We ran r2SCAN on monoclinic tantalum pentoxide in C2/m (+2.4% uniaxial deformation along [100], cell otherwise fixed) and found that its nearest-neighbor distance averaged over all atoms is 1.880 Å, its min. Ta–1NN distance is 1.852 Å and its d_max from Ta to its first coordination shell is 2.113 Å.

When PtTl2F6 in P-3m1 (+3% uniaxial strain along [1-100]) is calculated with r2SCAN, the optical reflectivity at a wavelength of 589 nm is 12.22 %, the index of refraction n for 589 nm light is 2.075, the imaginary refractive index (589 nm) is 0.000 and the index of refraction n for 193 nm light is 2.365.

We ran r²SCAN+D3(BJ) on monoclinic bismuth diselenide in C2/m (uniaxially strained by -2.4% along [010]) and found that its volume per atom is 27.5 Å³/atom.

When LaIr2GaSi in I4mm is calculated with HSE06, the lowest zone-center optical phonon frequency (negative if imaginary) is 117.5 cm⁻¹.

When antifluorite magnesium germanide in Fm-3m is calculated with MACE-MPA-0 (machine-learned potential), the volume per atom is 21.7 Å³/atom.

We ran PBEsol on Mn2CoIn in F-43m (remark: doubtful) and found that its magnetization M is 0.49 Bohr magnetons per atom. Experimentally, Mn2CoIn (F-43m) has a saturation moment per atom of 0.475 μB (polycrystal, 5 K, SQUID).

We ran PET-MAD-S 1.6+D3(BJ) (machine-learned potential) on tetragonal lithium thiogallate in I-42d and found that its elastic tensor component C44 is 36.40 GPa, its Hill-averaged Poisson ratio is 0.289, its speed of sound (longitudinal, polycrystalline) is 5.200 km/s, its shear sound speed (polycrystalline) is 2.834 km/s and its ΘD (elastic) is 349.1 K.

When tetragonal AlCo₄Ti₅ in P4/mmm is calculated with AM05 (remark: doubtful: it includes the strain energy of another functional's geometry), the E_f is -0.37 eV per atom.

When cubic HgPb₃Te₄ in P-43m is calculated with r2SCAN, the mass per unit volume is 6.151 g/cm3, the nearest-neighbor distance averaged over all atoms is 2.982 Å, the lattice parameter a is 7.112 Å and the average nearest-neighbor distance at the 4-coordinate Hg site is 2.880 Å.

When tetragonal Ga₂N₅Sb₃ in I-4m2 is calculated with PBEsol, the lowest zone-center optical phonon frequency (negative if imaginary) is -34.69 cm⁻¹.

When tetragonal MnPtTiZn in I-4m2 is calculated with OFR2, the magnetization M is 0.00 Bohr magnetons per atom.

We ran MN15-L on tetragonal Al₅FeTi₄ in P4/mmm and found that its density of electronic states g(E) within roughly 0.2 eV on either side of the Fermi level is 0.717 states/eV per atom.